Q: What does HISS give for the (100) surface of NaAg2Cl3 (space group I4/mmm) (3.9 Å film)?
A: The calculated smallest direct gap is 4.362 eV.

Task: estimate the r2SCAN meta-GGA result for the point defect As<sub>Ge</sub> (next to 3 Ge, 5 Mo and 2 Si) in Mo<sub>3</sub>Ge<sub>4</sub>Si<sub>2</sub> (space group C2/m) (substituted fraction x = 1/12).
Answer: substitution energy 0.25 eV

Task: estimate the HSE06 hybrid DFT result for a (110)-oriented zincblende boron phosphide surface (space group F-43m) (d<sub>slab</sub> = 9.6 Å).
Answer: calculated band gap 1.28 eV
Measurements on bulk BP (F-43m) find a band gap of 2.0 eV (300 K).

Q: What does mBEEF give for Ba<sub>2</sub>IrO<sub>4</sub> (space group I4/mmm)?
A: The density of states within about 0.4 eV of the Fermi level is 0.476 states/eV per atom.

Task: estimate the r2SCAN meta-GGA result for a (100)-oriented Ir<sub>2</sub>Zn<sub>2</sub>B surface (space group P4/mbm) (d<sub>slab</sub> = 5.7 Å).
Answer: calculated band gap 0.00 eV

Q: What does GAM give for a (110)-oriented Pd<sub>2</sub>NiAu surface (space group P4/mmm) (d<sub>slab</sub> = 7.9 Å)?
A: The density of states within about 0.2 eV of the Fermi level is 1.361 states/eV per atom, the spin polarisation near the Fermi level is -81.57 % and the largest spin moment on one atom is 0.993 μB.

Task: estimate the HSE06 hybrid DFT result for NbRh<sub>2</sub>Pt (space group P4/mmm).
Answer: density of states within about 0.4 eV of the Fermi level 0.467 states/eV per atom

Task: estimate the r2SCAN meta-GGA result for FeCo2Ni2 (space group R-3m).
Answer: net moment 1.55 μB/atom

Q: What does WC give for the point defect Sb<sub>Te</sub> in MgCdZn<sub>2</sub>Te<sub>4</sub> (space group I-42m) (substituted fraction x = 1/16)?
A: The calculated widest gap near the Fermi level is 0.900 eV and the calculated gap between filled and empty levels is 0.000 eV.

Task: estimate the v2-sregTM result for the (101) surface of Zr4CoPt (space group P4/mcc) (8.3 Å film).
Answer: density of states within about 0.2 eV of the Fermi level 1.116 states/eV per atom

Q: What does PET-OMAD-S (machine-learned potential) give for Sc<sub>2</sub>ZrAlSi (space group P4/mmm)?
A: The shear modulus (Hill average) is 43.62 GPa, the Young's modulus (Hill average) is 107.9 GPa, the elastic constant C11 is 191.4 GPa, the elastic constant C12 is 2.28 GPa, the elastic constant C13 is 0.89 GPa and the elastic constant C33 is 227.1 GPa.

Task: estimate the BEEF-vdW result for Ta<sub>2</sub>VO<sub>6</sub> (space group P4<sub>2</sub>/mnm) (remark: not the ground state).
Answer: largest spin moment on one atom 2.387 μB